DFT results

HfN3Zr2 (P-3m1) (-2.4% uniaxial deformation along [11-20]) was studied in r2SCAN, where its lattice parameter a equals 3.216 Å, its unit cell dimension c equals 15.99 Å, its D_calc equals 9.482 g/cm3, its mean nearest-neighbor separation equals 2.250 Å, its shortest Hf–neighbor distance in the first coordination shell equals 2.219 Å and its maximum distance from Hf to its first-shell neighbors equals 2.251 Å.

Within PBE+U, F2Mn2O9Ti4 (C2/m) is found to have a lattice parameter a of 15.15 Å, a b of 3.644 Å, a unit cell dimension c of 10.15 Å and a lattice angle β of the conventional cell of 130.8 deg.

Within PBEsol, Ge5Si (P-3m1) is found to have a lattice parameter a of 3.982 Å, a unit cell dimension c of 19.46 Å, a D_calc of 4.863 g/cm3 and a mean nearest-neighbor separation of 2.424 Å.

Cr3Si-type PtTi3 was studied in PBE, where its lattice parameter a equals 5.042 Å, its D_calc equals 8.777 g/cm3 and its mean nearest-neighbor separation equals 2.595 Å. As measured, PtTi3 (Pm-3n) has a = 5.03 Å (consensus of five earlier reports).

BaNaAgSnSe4 (C2) (at 4 GPa) was studied in PBE (remark: doubtful), where its lattice parameter a equals 10.36 Å, its unit cell dimension c equals 7.346 Å, its shortest Ba–neighbor distance in the first coordination shell equals 3.334 Å, its maximum distance from Ba to its first-shell neighbors equals 3.381 Å and its relative volume change equals -10.48 %.

Within PBEsol, InPPt2Y (P4/nmm) (15 GPa) is found to have a lattice parameter a of 4.211 Å, a unit cell dimension c of 9.851 Å, a D_calc of 11.88 g/cm3, a mean nearest-neighbor separation of 2.557 Å, a shortest Pt–neighbor distance in the first coordination shell of 2.292 Å and a maximum distance from Pt to its first-shell neighbors of 2.588 Å.

ScMoGa2 (Pmm2) was studied in PBEsol, where its lattice parameter a equals 2.858 Å, its b equals 4.492 Å, its unit cell dimension c equals 5.218 Å, its D_calc equals 6.949 g/cm3, its mean nearest-neighbor separation equals 2.768 Å and its shortest Ga–neighbor distance in the first coordination shell equals 2.720 Å.

O8SiSn6 (P6_3mc) (-0.5% uniaxial deformation along [0001]) was studied in PBE, where its lattice parameter a equals 7.415 Å, its unit cell dimension c equals 12.00 Å, its D_calc equals 5.049 g/cm3, its mean nearest-neighbor separation equals 1.957 Å, its shortest Sn–neighbor distance in the first coordination shell equals 2.092 Å and its maximum distance from Sn to its first-shell neighbors equals 2.115 Å. As measured, unstrained O8SiSn6 (P63mc) has a = 7.374, c = 11.96 Å (diffraction).

Within PBEsol, NdNiPdAl3 (P63/mmc) is found to have a lattice parameter a of 5.340 Å, a unit cell dimension c of 8.213 Å, a D_calc of 6.392 g/cm3 and a mean nearest-neighbor separation of 2.653 Å.

Within PBE, SrNi2As2 (I4/mmm) (at 1.5 GPa) is found to have a lattice parameter a of 4.159 Å, a unit cell dimension c of 10.28 Å, a D_calc of 6.628 g/cm3, a mean nearest-neighbor separation of 2.554 Å and a Sr-site bond length averaged over the 16 nearest neighbours of 3.286 Å. Measurements on SrNi2As2 (ThCr2Si2-type collapsed tetragonal, I4/mmm) at ambient pressure find a = 4.148, c = 10.231 Å (single crystal, 300 K, single-crystal XRD).

Within PBEsol, NiRu3Si4 (Pm) (-3.6% biaxial strain parallel to (100)) is found to have a lattice parameter a of 5.818 Å, a b of 2.847 Å, a unit cell dimension c of 6.012 Å, a D_calc of 7.909 g/cm3, a mean nearest-neighbor separation of 2.364 Å and a shortest Ru–neighbor distance in the first coordination shell of 2.377 Å.

C2GeSi2Sn (P3m1) was studied in PBEsol, where its lattice parameter a equals 3.488 Å, its unit cell dimension c equals 8.743 Å, its D_calc equals 4.894 g/cm3, its mean nearest-neighbor separation equals 1.992 Å, its shortest Si–neighbor distance in the first coordination shell equals 1.861 Å and its maximum distance from Si to its first-shell neighbors equals 2.088 Å.